{"formula": "Lu2NbO5F", "sg": "P2/c", "xc": "DFT-HSE06", "calculated direct band gap [eV]": 5.14, "ρ_calc [g cm⁻³]": 8.05, "decomposition energy (negative if stable) [meV atom⁻¹]": 27}
{"formula": "monoclinic KB2F7", "sg": "C2", "xc": "DFT-PBE", "calculated direct band gap [eV]": 7.69}
{"formula": "Rb2Ni3Se4", "sg": "Fddd", "xc": "DFT-HSE06", "calculated direct band gap [eV]": 2.09, "ρ_calc [g cm⁻³]": 4.77}
{"formula": "LaScN2", "sg": "P4/nmm", "xc": "DFT-HSE06", "calculated direct band gap [eV]": 0.92, "ρ_calc [g cm⁻³]": 5.66, "decomposition energy (negative if stable) [meV atom⁻¹]": 161}
{"formula": "hexagonal NaThO(BO3)", "sg": "P-6m2", "xc": "DFT-r2SCAN", "calculated direct band gap [eV]": 4.10}
{"formula": "tetragonal caesium pertechnetate", "xc": "r2SCANh", "calculated direct band gap [eV]": 4.97, "ρ_calc [g cm⁻³]": 3.85, "decomposition energy (negative if stable) [meV atom⁻¹]": -152}
{"formula": "rhombohedral NaOsO3", "sg": "R-3", "xc": "DFT-r2SCAN", "calculated direct band gap [eV]": 1.18, "experiment": "NaOsO3 (Pnma): band gap 0.1 eV (extrapolated to 0 K, by optical conductivity)"}
{"formula": "orthorhombic RbNa2P", "sg": "Pmmn", "xc": "DFT-HSE06", "calculated direct band gap [eV]": 0.88}